First-principles data

Within r²SCAN, Li₉NS₃ (Pm3̄m, #221) is found to have a volume of 12.5 Å³/atom. Within Stillinger-Weber (force field), CdZn₅S₅Se (P3m1, #156) is found to have a volume of 21.1 Å³/atom. PuRh₃ (Pm3̄m, #221) was studied in rVV10, where its volume equals 16.5 Å³/atom. Experiment gives PuRh3 (Pm-3m) a volume of 16.51 Å³/atom (diffraction). hexagonal strontium nickelate (P6₃/mmc, #194) (at 9 gigapascals) was studied in r2SCAN+rVV10, where its volume equals 10.9 Å³/atom. Y₃PdNiCuAl₃ (P6̄, #174) was studied in HSE06, where its volume equals 19.2 Å³/atom. Hf₄MnRh₃ (P4/mmm, #123) (+2.4% uniaxial strain parallel to [110]) was studied in HSE06, where its volume equals 17.0 Å³/atom. ordered Zr₀.₅Ti₂.₅S₄ (Cmmm, #65) (-3% uniaxial strain parallel to [001]) was studied in PBEsol, where its volume equals 16.3 Å³/atom. Within r²SCAN, HgSb₂SeSCl₂ (Cm, #8) is found to have a volume of 29.0 Å³/atom.